Calculated properties

crystal; space group; case; theory; theoretical bandgap [eV]; experiment
GaIn₃P₂As₂; #8; (010) biaxial strain, ε = +1.6%; SCAN; 0.00; -
ordered Mg₀.₂₅Zn₀.₇₅O; #156; ε_[0001] = +4.5%, uniaxial; r2SCAN; 1.58; Mg0.25Zn0.75O (alloy, wurtzite, P63mc): band gap = 3.8 eV (film, 300 K, optical absorption)
zinc-blende Si₀.₅Ge₀.₅; #216; -; PBE0@PBE; 1.69; Si0.5Ge0.5 (alloy, amorphous): optical gap = 1.45 eV (film, hydrogenated a-Si,Ge:H, about 50 at.% Ge, glow discharge, Tauc plot)
ScNbSi₂ (scandium niobium silicide); #31; -; PBEsol; 0.00; -